DFT results

Task: estimate the PBE result for SmLa in #166 (+1.5% uniaxial strain along [1-100]).
Answer: electronic DOS in a window of about ±0.2 eV centered on the Fermi energy 4.437 states/eV per atom, degree of spin polarisation around EF 64.85 %, largest atomic spin magnetic moment 5.633 μ_B, ΔE vs. the undeformed cell 0.685 meV atom⁻¹ and uniaxial stress σ (positive in tension) 0.537 GPa

Q: What does WC give for CdMnTe2 in #8 (remark: doubtful: it includes the strain energy of another functional's geometry)?
A: The formation energy per atom is -0.14 eV atom⁻¹.

Q: What does PBE give for ordered YGaAl0.5In0.5N3 in #1 (+1.5% uniaxial strain along [001])?
A: The calculated smallest valence-to-conduction band gap at the same k-point is 2.413 eV.

Q: What does PBE give for Na6GeTe in #187?
A: The formation energy per atom is -0.34 eV atom⁻¹.

Q: What does PET-OMat-S (machine-learned potential) give for PtPd4 in #166 (+1% uniaxial strain along [0001])?
A: The volume is 15.4 Å³/atom.

Task: estimate the PBEsol result for ordered Ta0.5Nb1.5VC3 in #12 (+0.8% uniaxial strain along [010]).
Answer: electronic DOS in a window of about ±0.4 eV centered on the Fermi energy 0.426 states/eV per atom, ΔE vs. the undeformed cell 1.041 meV atom⁻¹ and uniaxial stress σ (positive in tension) 4.052 GPa

Task: estimate the LDA result for InGa2P3 in #9.
Answer: formation energy per atom -0.34 eV atom⁻¹

Task: estimate the PBEsol result for Sr2ZrSnO6 in #38.
Answer: volume 13.8 Å³/atom

Task: estimate the PBE+D3 result for zinc blende ZnSe in #216.
Answer: Voigt–Reuss–Hill shear modulus 28.41 GPa, isotropic Young's modulus in the Voigt–Reuss–Hill (VRH) scheme 74.40 GPa, c11 88.01 GPa, c12 53.51 GPa and c44 39.70 GPa
Experiment gives it a shear modulus of 29.1 GPa, a Young's modulus of 71 GPa (298 K, Irtran 4), a C11 of 80.96 GPa (single crystal), a C12 of 49.8 GPa (cubic) and a C44 of 40.7 GPa (cubic, single crystal, 298 K).

Task: estimate the Stillinger-Weber (force field) result for Zn2SeTe in P3m1 (remark: without LO-TO splitting).
Answer: highest optical phonon frequency at Γ 314 cm-1

Q: What does r2SCAN give for a nanosheet of ordered Hf0.5Ti0.5STe0.25Se0.75 (+1.5% uniaxial strain along a shortest lattice vector, other dimensions held)?
A: The ⟨dNN⟩ is 2.509 angstrom, the geometric thickness (center to center of the outermost atoms) is 3.370 angstrom, the min. Ti–1NN distance is 2.420 angstrom and the distance from titanium to the furthest atom in its first coordination sphere is 2.767 angstrom.

Q: What does r²SCAN+SOC give for Au in Fm-3m?
A: The electronic DOS in a window of about ±0.2 eV centered on the Fermi energy is 0.280 states/eV per atom and the mean Fermi velocity ⟨vF⟩ is 13.63 10⁵ m/s.

Task: estimate the PBEsol result for B2 ScCu.
Answer: volume 16.6 Å³/atom
Measurements on it find a volume of 17.26 Å³/atom (diffraction).

Q: What does PBEsol give for PdNiGe2 in #99?
A: The formation energy per atom is -0.32 eV atom⁻¹.

Task: estimate the PBE result for MnZnOS in P3m1 (-0.75% uniaxial strain along [0001]).
Answer: mean strain normal to the load axis 0.205 %

Task: estimate the RPBE result for La2Pd2ZnSn in #7 (-2.4% biaxial strain in the (100) plane).
Answer: electronic DOS in a window of about ±0.4 eV centered on the Fermi energy 0.690 states/eV per atom

Task: estimate the r2SCAN result for Zn6P3As in R-3m.
Answer: volume 18.5 Å³/atom

Q: What does SevenNet-l3i5 (machine-learned potential) give for ordered Hf0.25Zr0.5Ti0.25S2 in #38?
A: The volume is 23.8 Å³/atom.

Task: estimate the rev-vdW-DF2 result for Mn2Sb2O5 in #164 (at 3 GPa).
Answer: net spin moment 1.11 Bohr magnetons per atom

Task: estimate the PBE result for Pt6GaPb in #123 (+1% biaxial strain in the (100) plane).
Answer: volume 16.6 Å³/atom

Task: estimate the PBEsol result for TiZr2SiO8 in #82.
Answer: formation energy per atom -3.29 eV atom⁻¹

Q: What does r2SCAN give for Pb2CGe in #115?
A: The compression modulus is 58 GPa.

Q: What does PET-MAD-S 1.6 (machine-learned potential) give for In4GaAlN6 in #156?
A: The formation energy per atom is -0.38 eV atom⁻¹.

Q: What does r2SCAN give for MgZnCu in Imma (+3.6% uniaxial strain along [100], other dimensions held)?
A: The electronic DOS in a window of about ±0.2 eV centered on the Fermi energy is 0.227 states/eV per atom.

Task: estimate the PBE+D3(BJ) result for Al2AsSb in R3m.
Answer: calculated band gap Eg 0.48 eV

Q: What does PBEsol give for TiW3 in #40?
A: The formation energy per atom is 0.05 eV atom⁻¹.

Task: estimate the PBE result for RuCoSi2 in P4/mmm.
Answer: formation energy per atom -0.48 eV atom⁻¹

Q: What does PBE+D3 give for ordered CuInS1.5Se0.5 in #5 (-1% biaxial strain in the (001) plane)?
A: The volume is 21.7 Å³/atom.

Q: What does vdW-DF-cx give for IrMnCoSi in #216?
A: The mean Fermi velocity ⟨vF⟩ is 5.694 10⁵ m/s and the largest atomic spin magnetic moment is 3.240 μ_B.

Q: What does PW91 give for HfTiGeSi3 in C2 (+2.4% biaxial strain in the (001) plane, other dimensions held)?
A: The calculated band gap Eg is 0.00 eV.

Q: What does SevenNet-l3i5 (machine-learned potential) give for Mn3Al in #139 (remark: doubtful: it relaxed to a cell whose proportions differ from the given one's by over 8%)?
A: The formation energy per atom is -0.12 eV atom⁻¹.

Q: What does LDA give for CoCuSbP in #156 (+1% biaxial strain in the (11-20) plane)?
A: The electronic DOS in a window of about ±0.2 eV centered on the Fermi energy is 0.516 states/eV per atom, the mean Fermi velocity ⟨vF⟩ is 5.178 10⁵ m/s, the ΔE vs. the undeformed cell is 1.518 meV atom⁻¹ and the avg. in-plane stress (+ = tension) is 1.610 GPa.